DFT results

When orthorhombic arsenic (+1.5% [001] uniaxial strain) is calculated with PBE+D3(BJ), the near-Fermi-level density of states (DOS, window half-width ≈ 0.2 eV) is 0.073 states/eV per atom, the E(ε) − E(0) is 0.368 meV/atom and the uniaxial stress (tension positive) is 0.386 GPa.
When BaSrTi2O6 (BST50) (P4/mmm) (-0.5% [001] uniaxial strain) is calculated with PET-OMat-S (machine-learned potential), the cell volume per atom is 13 Å³ per atom.
We ran r2SCAN+D3(BJ) on In2Ga2N3As (P3m1) (under 1 GPa pressure) and found that its cell volume per atom is 16 Å³ per atom.
When NiCoO2 (R-3m) ((0001)-plane biaxial strain: +0.75%) is calculated with GGA-PBEsol, the ε_⊥ (normal to the (0001) plane) is -0.425 %.
We ran LAK on NaSrNbBiO6 (F-43m) and found that its near-Fermi-level density of states (DOS, window half-width ≈ 0.2 eV) is 0.159 states/eV per atom.
We ran GGA-PBE on CdMgSn2O6 (R3) ((11-20)-plane biaxial strain: -2.4%) and found that its unit-cell parameter c is 14.29 Å, its crystallographic density D_x is 6.412 g/cc, its nearest-neighbor distance averaged over all atoms is 2.070 Å, its shortest O–neighbor distance in the first coordination shell is 2.046 Å, its maximum first-shell bond length around oxygen is 2.215 Å and its ε_⊥ (normal to the (11-20) plane) is 1.822 %.
We ran HSE06@PBE on CaB2PtO6 (R-3) and found that its computed direct band gap is 4.051 eV.
When InAl2N3 (Immm) is calculated with PET-MAD-S 1.6 (machine-learned potential) (remark: without LO-TO splitting), the highest Γ-point phonon frequency is 683 cm⁻¹.
When GaAl2Sb3 (P3m1) is calculated with GGA-PBEsol, the cell volume per atom is 29 Å³ per atom.
When CaY (Pm-3m) (-2% [110] uniaxial strain) is calculated with PET-MAD-S 1.6 (machine-learned potential) (remark: without LO-TO splitting), the highest Γ-point phonon frequency is 178 cm⁻¹.
We ran GGA-PBEsol on MgCd5S3Se3 (Pm) and found that its electron effective mass m* is 0.11 m₀.
We ran r²SCAN on Pb3ZrTi2O9 (Pmm2) ((001)-plane biaxial strain: +2%) and found that its maximum first-shell bond length around titanium is 2.056 Å and its ε_⊥ (normal to the (001) plane) is -3.303 %.
We ran GGA-PBEsol on 2H-silicon carbide (P63mc) ((10-10)-plane biaxial strain: -0.8%) and found that its computed bandgap energy is 2.1 eV. When unstrained SiC (2H, P63mc) is measured, the band gap is 3.3 eV (indirect).
When HfZr2Ti2N5 (R3m) (+2.4% biaxial strain in the (0001) plane) is calculated with GGA-PBEsol, the lattice parameter a is 3.198 Å, the unit-cell parameter c is 37.40 Å, the crystallographic density D_x is 7.918 g/cc, the nearest-neighbor distance averaged over all atoms is 2.215 Å, the shortest Ti–neighbor distance in the first coordination shell is 2.154 Å and the maximum first-shell bond length around titanium is 2.218 Å.
We ran GGA-PBEsol on ScGa2Al2N5 (P1) and found that its electron effective mass m* is 0.40 m₀.
When RbNa5S6 (Amm2) ((010)-plane biaxial strain: +3%) is calculated with WC, the computed bandgap energy is 0.7 eV.
We ran MACE-MPA-0 (machine-learned potential) on Mn3SnC (Pm-3m) (under biaxial strain of +2.4% in the (111) plane, other dimensions fixed) and found that its E(ε) − E(0) is 9.647 meV/atom and its mean in-plane stress (negative in compression) is 4.984 GPa.
When rhombohedral barium titanate (R3m) (-0.5% [0001] uniaxial strain) is calculated with GGA-PBE, the E(ε) − E(0) is 0.262 meV/atom and the uniaxial stress (tension positive) is -0.988 GPa.
When MgCd3S2Se2 (Cm) is calculated with GGA-PBEsol, the electron effective mass m* is 0.12 m₀.
We ran GGA-PBEsol on cubic cadmium titanate and found that its cell volume per atom is 11 Å³ per atom. Experiment gives it a volume of 10.55 Å³/atom (diffraction).
When CaMgCl4 (C2/m) (+1% [010] uniaxial strain) is calculated with r2SCAN+D4 (remark: doubtful: it includes the strain energy of another functional's geometry), the E(ε) − E(0) is 0.298 meV/atom.
We ran GGA-PBE on Mg3HgSTe3 (P3m1) and found that its formation enthalpy is -0.8 eV atom⁻¹.
We ran HSE on a sheet of InTe and found that its electron affinity is 3.4 eV.
We ran GGA-PBE on Li2VCrO4 (C2/m) (-3% [001] uniaxial strain) and found that its net spin moment is 0.0 μ_B/atom.
When hcp Hf (P63/mmc) is calculated with GGA-PBEsol, the cell volume per atom is 22 Å³ per atom. In the lab, Hf (P63/mmc) shows a volume of 22.35 Å³/atom (diffraction).
We ran PET-OMAD-S (machine-learned potential) on Zn3HgSSe2Te (Pm) (remark: without LO-TO splitting) and found that its highest Γ-point phonon frequency is 267 cm⁻¹.
We ran PBE+D3(BJ) on NbSnTe4 (P-3m1) and found that its near-Fermi-level density of states (DOS, window half-width ≈ 0.4 eV) is 0.626 states/eV per atom.
We ran HSE03 on GeSi2O6 (C2) (+2.4% [100] uniaxial strain) and found that its computed bandgap energy is 6.3 eV.
We ran MACE-MPA-0 (machine-learned potential) on NiAg3 (P4/mmm) (-0.5% [110] uniaxial strain) and found that its E(ε) − E(0) is 0.075 meV/atom and its uniaxial stress (tension positive) is -0.285 GPa.
We ran LDA on In2ScGa2AlN6 (Cm) (+1% [001] uniaxial strain) and found that its harmonic mean of the directional hole effective masses is 1.123 m₀.
When CSi3 (P-4m2) is calculated with LDA, the computed bandgap energy is 0.0 eV.
When MgCuZn (Imma) is calculated with GGA-PBEsol, the near-Fermi-level density of states (DOS, window half-width ≈ 0.2 eV) is 0.240 states/eV per atom.